With PBEsol, we obtain for Cu3Nb2O8 (space group P-1) a net moment of 0.0 μB per atom.
With r2SCAN, we obtain for ZnInAlO4 (space group Imma) a shear modulus of 83 GPa and a Young's modulus of 216 GPa.
With r2SCAN, Reuss's bound at 300 K, we obtain for B1 TaC a Reuss bulk modulus at 300 K by r2SCAN of 329.0 GPa. In the lab, TaC (Fm-3m) shows a bulk modulus of 344 GPa (room-temperature experiment of Brown et al. 1966).
With r2SCAN, we obtain for the (107) surface of Ta3W2 (space group I4/mmm) a work function of 4.5 eV.
With r2SCAN, we obtain for the (021) surface of TaGa2 (space group Cmcm) a work function of 4.3 eV.
With PBEsol, we obtain for the (312) surface of Ti2Si (space group I4/mcm) a work function of 4.0 eV.
With BEEF-vdW, on RPBE's structures, we obtain for the (10-12) surface of Zr2TiC3 (space group P-3m1) an adsorption energy of H by BEEF-vdW of -0.61 eV.
With r2SCAN, we obtain for Cd15PdO8Te8 (space group C2) a volume of 23 Å³ per atom.
With r2SCANh, we obtain for Cu24P8TeSe16S15 (space group P1) a theoretical band gap with spin-orbit coupling of 1.52 eV, a density of 4.98 g/cm³ and an energy above competing phases of 23 meV/atom.
Calculations on K2SiN2 (space group Ibam) with r2SCAN yield a density of 2.71 g/cm³, an energy above competing phases of 5 meV/atom and a cohesive energy of 3.89 eV/atom.
With a hydrogen-like model (on r2SCAN's band mass), we obtain for interstitial Ag in Cd5ZnO6 (space group C2/m) (remark: a hydrogen-like estimate) a defect's donor level, below the conduction-band bottom of 0.00 eV and a defect's deepest level, from the nearer band edge of 0.00 eV.
Calculations on an isolated Pd solute atom in Co3Ir5 (space group C2/c) with r2SCAN yield a heat of solution of Pd of 0.22 eV, a heat of solution of Pd at saturation of 0.26 eV and a change of volume by one atom of Pd of 0.6 Å³.